Calculated properties

* HfTaSi (Ima2, #46): PBEsol resistivity ρ at 300 K 28.0 micro-ohm cm
* Hf₂Nb₂VN₅ (P3m1, #156): r2SCAN resistivity ρ at 300 K 45.7 micro-ohm cm
* Ru₂Al₇ (P3̄1m, #162): PBEsol (remark: doubtful) resistivity ρ at 300 K 25.6 micro-ohm cm
* Ru₂PtNi (Cmmm, #65), under biaxial strain of +2.4% in the (100) plane: PBEsol resistivity ρ at 300 K 15.5 micro-ohm cm
* LaAuAl (P6̄2m, #189), at the lattice parameters of LaNiAl: r2SCAN resistivity ρ at 300 K 32.7 micro-ohm cm
* VWCN (Pmn21): PBEsol (remark: doubtful) resistivity ρ at 300 K 18.0 micro-ohm cm
* Ag₂Sn (Cmcm, #63): PBEsol (remark: doubtful: it relaxed to a cell whose proportions differ from the given one's by over 8%) resistivity ρ at 300 K 17.9 micro-ohm cm
* AlRu (P4/mmm, #123): PBEsol resistivity ρ at 300 K 6.6 micro-ohm cm; vs lab value: AlRu (Pm-3m): resistivity = 14.3 μΩ cm (polycrystal, 300 K, van der Pauw)
* Zr₃PtGa₅ (P6̄2m, #189): r2SCAN resistivity ρ at 300 K 126.9 micro-ohm cm
* Ag₅Cu (Pmmm, #47): r2SCAN resistivity ρ at 300 K 2.3 micro-ohm cm
* Zr₃InB₄ (Pmmm, #47): PBEsol resistivity ρ at 300 K 27.7 micro-ohm cm
* infinite-layer SrCuO₂ (P4/mmm, #123), uniaxial [110] strain of +3.6%: r2SCAN resistivity ρ at 300 K 14.8 micro-ohm cm
* NbMoSi4 (P4/mmm): PBEsol resistivity ρ at 300 K 17.2 micro-ohm cm
* SrAg₂Si₂ (I4/mmm, #139): PBEsol resistivity ρ at 300 K 9.5 micro-ohm cm
* HfNbN₂ (P3̄m1, #164), SL with (m, n) = (2, 2): r2SCAN resistivity ρ at 300 K 66.3 micro-ohm cm
* white tin (elemental tin): PBEsol resistivity ρ at 300 K 10.1 micro-ohm cm; vs lab value: resistivity = 11.4 μΩ cm (293 K)
* TiMoZnAl (Pmmm, #47), at the lattice parameters of TiMoAuAl: PBEsol resistivity ρ at 300 K 19.8 micro-ohm cm
* YZn2Al (R-3m): PBEsol resistivity ρ at 300 K 26.1 micro-ohm cm
* BaAg₂AlS₄ (I222, #23): PBEsol (remark: doubtful) resistivity ρ at 300 K 172.7 micro-ohm cm
* V₄ZnC₂Sb (P6̄m2, #187): PBEsol resistivity ρ at 300 K 89.1 micro-ohm cm
* CaZn₂ (Imma, #74): PBEsol resistivity ρ at 300 K 20.4 micro-ohm cm
* D022 TaPt₃ (I4/mmm, #139): PBEsol resistivity ρ at 300 K 12.4 micro-ohm cm
* Ba₂CuZnGe₂ (P6̄m2, #187), at the lattice parameters of Ba₂CuZnSn₂: r2SCAN resistivity ρ at 300 K 89.7 micro-ohm cm
* Zr₂Se (P6₃/mmc, #194): PBEsol (remark: doubtful) resistivity ρ at 300 K 94.6 micro-ohm cm